First-principles data

ordered Ga0.2Al0.8As (I-4m2, #119) by DFT (r2SCAN) -> reciprocal of the direction-averaged inverse hole effective mass 0.241 m0
BaGa2S2Se2 (Cccm, #66) by AK13 -> reciprocal of the direction-averaged inverse hole effective mass 0.999 m0
Cs2PbCl2At2 (I4/mmm, #139) by DFT (r2SCAN) -> reciprocal of the direction-averaged inverse hole effective mass 0.843 m0
BaHfN2 (I-42d, #122) by DFT (r2SCAN) -> reciprocal of the direction-averaged inverse hole effective mass 0.806 m0
yttrium orthotantalate (Cmc2_1, #36) by DFT (PBEsol) -> reciprocal of the direction-averaged inverse hole effective mass 2.095 m0, arithmetic mean of the Voigt and Reuss shear moduli 71.54 GPa, E_VRH 175.8 GPa, isotropic Poisson ratio (VRH) 0.229, polycrystalline longitudinal sound velocity 5.362 km s⁻¹ [lab value: YTaO4 (P2/c): Young's modulus 182 GPa (film, nanoindentation)]
SiGeS2Se2 (Imma, #74) by r2SCAN+D3(BJ) (remark: doubtful) -> reciprocal of the direction-averaged inverse hole effective mass 1.099 m0
InGaS2Te (Cc, #9) by r2SCAN+D3(BJ) -> reciprocal of the direction-averaged inverse hole effective mass 0.744 m0, highest Gamma-point phonon wavenumber of the calculated cell 385.8 cm^-1
WMoSSe3 (Pmn21) by r2SCAN+rVV10 -> reciprocal of the direction-averaged inverse hole effective mass 0.876 m0
Al3PAsSb (P3m1, #156) by DFT (r2SCAN) -> reciprocal of the direction-averaged inverse hole effective mass 0.266 m0, arithmetic mean of the Voigt and Reuss shear moduli 41.59 GPa, E_VRH 104.4 GPa, stiffness matrix element C11 132.8 GPa, stiffness matrix element C12 42.11 GPa
Sr4SeS2Te (Pmmm, #47) by DFT (r2SCAN) -> reciprocal of the direction-averaged inverse hole effective mass 0.475 m0
MgBe2ZnS4 (P-42m, #111) by DFT (PBEsol) -> reciprocal of the direction-averaged inverse hole effective mass 0.507 m0, arithmetic mean of the Voigt and Reuss shear moduli 37.40 GPa, E_VRH 97.12 GPa, stiffness matrix element C11 109.7 GPa, stiffness matrix element C12 62.09 GPa, stiffness matrix element C13 63.61 GPa
Li2BeSnS4 (I-4, #82) by PBEsol+D3 -> reciprocal of the direction-averaged inverse hole effective mass 0.612 m0
CsRb2Na3P2 (R-3m, #166) by PBEsol+D3(BJ) (remark: doubtful) -> reciprocal of the direction-averaged inverse hole effective mass 1.542 m0
Cs2Rb2OBr2 (I4/mmm) by mBEEF (remark: doubtful) -> reciprocal of the direction-averaged inverse hole effective mass 1.553 m0
Sr2SF2 (P-3m1) by AM05 (remark: doubtful) -> reciprocal of the direction-averaged inverse hole effective mass 1.518 m0
ScSb3Se3Te3 (Pm, #6) by BEEF-vdW -> reciprocal of the direction-averaged inverse hole effective mass 0.414 m0
KRbCu2ZrTe4 (P2) by DFT (r2SCAN) -> reciprocal of the direction-averaged inverse hole effective mass 0.722 m0
NaBaTeF (P4/nmm) by DFT (r2SCAN) (remark: doubtful) -> reciprocal of the direction-averaged inverse hole effective mass 0.813 m0
half-Heusler HfPtPb by DFT (r2SCAN) -> reciprocal of the direction-averaged inverse hole effective mass 0.246 m0
GaB3N4 (P-43m, #215) by TPSS -> reciprocal of the direction-averaged inverse hole effective mass 0.668 m0, mixing enthalpy with respect to F-43m BN and F-43m GaN 343.4 meV per atom
Na2CdSnCl6 (R3) by DFT (r2SCAN) -> reciprocal of the direction-averaged inverse hole effective mass 1.679 m0
CuGeNO (Pmc2_1, #26) by DFT (r2SCAN) (remark: doubtful) -> reciprocal of the direction-averaged inverse hole effective mass 1.112 m0
Rb2AuI (Fm-3m, #225) by DFT (r2SCAN) -> reciprocal of the direction-averaged inverse hole effective mass 0.803 m0
Rb2CsIrO6 (Fm-3m) by MS0 (remark: doubtful) -> reciprocal of the direction-averaged inverse hole effective mass 7.886 m0